First-principles data

Q: What does the learned potential PET-MAD, at its own relaxed structure and not DFT's give for Li2Zn3P2H2 [P21]?
A: The volume in a learned potential, at its own relaxed structure is 15.04 Å³ per atom, the formation energy in a learned potential, at its own relaxed structures is -0.421 eV per atom and the energy above rivals in a learned potential, at its own relaxed structures is 24 meV per atom.

Experimentally, TiO2 (P42/mnm) has a volume of 10.39 Å³/atom (diffraction). Experimentally, TiO2 (phase not stated) has a formation enthalpy of -944.7 kJ/mol (298 K).
Q: What does the learned potential PET-MAD, at its own relaxed structure and not DFT's give for TiO2 [Cmc21]?
A: The volume in a learned potential, at its own relaxed structure is 10.77 Å³ per atom, the formation energy in a learned potential, at its own relaxed structures is -3.281 eV per atom and the energy above rivals in a learned potential, at its own relaxed structures is 60 meV per atom.

Q: What does the learned potential PET-OMATPES, at its own relaxed structure and not DFT's give for N2NiZr [R-3m]?
A: The volume in a learned potential, at its own relaxed structure is 10.70 Å³ per atom, the formation energy in a learned potential, at its own relaxed structures is -0.915 eV per atom and the energy above rivals in a learned potential, at its own relaxed structures is 147 meV per atom.

Q: What does the learned potential PET-MAD, at its own relaxed structure and not DFT's give for CuHf2O5 [Cmcm]?
A: The volume in a learned potential, at its own relaxed structure is 13.42 Å³ per atom, the formation energy in a learned potential, at its own relaxed structures is -2.851 eV per atom and the energy above rivals in a learned potential, at its own relaxed structures is 185 meV per atom.

In experiments on Bi2O3 (P-421c), the volume is 16.91 Å³/atom (diffraction). In experiments on Bi2O3 (monoclinic, P21/c), the formation enthalpy is -574 kJ/mol (298 K).
Task: estimate the the learned potential PET-MAD, at its own relaxed structure and not DFT's result for Bi2O3 [Pbcn].
Answer: volume in a learned potential, at its own relaxed structure 17.60 Å³ per atom, formation energy in a learned potential, at its own relaxed structures -1.277 eV per atom and energy above rivals in a learned potential, at its own relaxed structures 6 meV per atom

Task: estimate the the learned potential PET-MAD, at its own relaxed structure and not DFT's result for GeO5W [P4/n].
Answer: volume in a learned potential, at its own relaxed structure 12.19 Å³ per atom, formation energy in a learned potential, at its own relaxed structures -2.060 eV per atom and energy above rivals in a learned potential, at its own relaxed structures 39 meV per atom

Q: What does the learned potential PET-MAD, at its own relaxed structure and not DFT's give for Au2O4Pb [I4_1/a]?
A: The volume in a learned potential, at its own relaxed structure is 14.49 Å³ per atom, the formation energy in a learned potential, at its own relaxed structures is -0.575 eV per atom and the energy above rivals in a learned potential, at its own relaxed structures is -82 meV per atom.

Q: What does the learned potential PET-OMATPES, at its own relaxed structure and not DFT's give for W2FePd [P-1]?
A: The volume in a learned potential, at its own relaxed structure is 14.86 Å³ per atom, the formation energy in a learned potential, at its own relaxed structures is -0.028 eV per atom and the energy above rivals in a learned potential, at its own relaxed structures is 36 meV per atom.

Task: estimate the the learned potential PET-MAD, at its own relaxed structure and not DFT's result for Al3IrMo [Cm].
Answer: volume in a learned potential, at its own relaxed structure 15.34 Å³ per atom, formation energy in a learned potential, at its own relaxed structures -0.399 eV per atom and energy above rivals in a learned potential, at its own relaxed structures 252 meV per atom